First-principles data

As measured, SnTe (cubic, Fm-3m) has a density of 6.445 g/cm³ (298 K). Within r²SCAN, SnTe (Pm-3m) is found to have a unit-cell parameter a of 3.883 Å, a density of 6.986 g/cc, an average nearest-neighbour interatomic distance of 3.363 Å, a distance from tellurium to the closest atom in its first coordination shell of 3.363 Å and a maximum distance from Te to its first-shell neighbors of 3.363 Å.

Within vdW-DF2, Cu4Co8Sn3Si (R-3m, No. 166) is found to have a spin polarization P close to the Fermi level of -2.55 % and a maximum local spin moment of 0.164 Bohr magnetons.

Within PET-OMat-S+D3(BJ) (machine-learned potential), TiNBr (R-3m, No. 166) ((0001) plane strained biaxially by -0.75%) is found to have an E_strained − E_unstrained of 1.228 meV/atom and a ⟨σ_∥⟩ (tension positive) of -1.684 GPa.

Within r²SCAN, FeCo3Ge (Cmcm, No. 63) (pressure: 4 GPa) is found to have a unit-cell parameter a of 3.976 Å, a b-axis length of 14.20 Å, a lattice parameter c of 3.980 Å, a density of 9.025 g/cc, an average nearest-neighbour interatomic distance of 2.430 Å and a distance from germanium to the closest atom in its first coordination shell of 2.437 Å.

Within GAM, MnCu4Al5 (P4/mmm, No. 123) is found to have a spin polarization P close to the Fermi level of -19.61 % and a maximum local spin moment of 2.565 Bohr magnetons.

Pd8CuAg (P4/m, No. 83) was studied in r²SCAN, where its N(E) within ~0.2 eV of E_F equals 1.551 states/eV per atom.

ScPS4 (P-1) was studied in r²SCAN+D3(BJ), where its unit-cell parameter a equals 6.187 Å, its b-axis length equals 6.433 Å, its lattice parameter c equals 6.642 Å, its density equals 2.600 g/cc, its average nearest-neighbour interatomic distance equals 2.115 Å and its distance from phosphorus to the closest atom in its first coordination shell equals 1.997 Å.

Y6As2SbBi3 (C2/m) (-3% uniaxial strain along [100]) was studied in PET-MAD-S 1.6 (machine-learned potential), where its cell volume per atom equals 28.2 Å^3/atom.

CrV2ZnN (P4/mmm, No. 123) was studied in SevenNet-0 (machine-learned potential), where its cell volume per atom equals 11.7 Å^3/atom.

Pb4Sn4Se2Te3S3 (Pm, No. 6) was studied in vdW-DF3-opt1 (remark: doubtful: the gap is so narrow that the bands may be crossed or inverted), where its calculated lowest direct bandgap equals 0.202 eV.

Ba2SrI6 (P-62m) (-0.8% uniaxial strain along [11-20]) was studied in HSE, where its cell volume per atom equals 40.7 Å^3/atom.

Cr6InP (Pm-3, No. 200) was studied in HSEsol, where its N(E) within ~0.2 eV of E_F equals 0.395 states/eV per atom, its G_H equals 104.8 GPa, its E_Hill equals 268.2 GPa, its stiffness matrix element C11 equals 337.6 GPa, its stiffness matrix element C12 equals 136.1 GPa and its stiffness matrix element C44 equals 107.5 GPa.

Ga2Te5 (I4/m, No. 87) (+3.38% shear deformation between [001] and [100]) was studied in PET-OMat-S (machine-learned potential), where its E_strained − E_unstrained equals 1.846 meV/atom and its shearing stress equals 0.409 GPa.

Measurements on MnS (F-43m) at ambient pressure find a volume of 21.95 Å³/atom (diffraction). rambergite (MnS) (pressure: 4.5 GPa) was studied in GGA-PBEsol (remark: not the ground state), where its cell volume per atom equals 19.3 Å^3/atom.

Within r²SCAN, In4AlAs5 (Cm) (+1.5% biaxial strain in the (100) plane, other dimensions held) is found to have a calculated energy gap of 0.33 eV.

As measured, VP (P63/mmc) has a volume of 13.62 Å³/atom (diffraction). VP (I41md, No. 109) was studied in SevenNet-l3i5 (machine-learned potential), where its cell volume per atom equals 13.4 Å^3/atom.

ZrSnS4 (P-4m2, No. 115) was studied in SCAN0, where its calculated lowest direct bandgap equals 2.691 eV.

Within r²SCAN, V3AlN (Cmcm) is found to have an E_form of -0.73 eV atom⁻¹.

Within revTPSS, Rb2Ag2HfSe4 (C222, No. 21) is found to have a median energy of optical transitions of 5.292 eV.

As measured, Sr2MgReO6 (I4/mmm) has a volume of 12.30 Å³/atom (diffraction). Within r²SCAN, double perovskite Sr2MgReO6 is found to have a cell volume per atom of 12.3 Å^3/atom.

Within DFT-LDA, PdSnSe4 (C2/m, No. 12) (relaxed from P-1) is found to have a relative energy E_rel (reference: C2/m structure) of 0.00 meV/atom.

Within PET-MAD-S 1.6 (machine-learned potential), Mg2Pd6B (Fm-3m) is found to have a bulk modulus K of 134 GPa.

Within GW (G0W0 from HSE06), Cs2GeCl3Br (I4mm) (on the lattice of Cs2SnCl3Br) is found to have a calculated energy gap of 3.67 eV.

Within vdW-DF-C09, CCl3F3Si (C2/m) (+1.6% uniaxial strain along [100]) is found to have a calculated energy gap of 6.33 eV.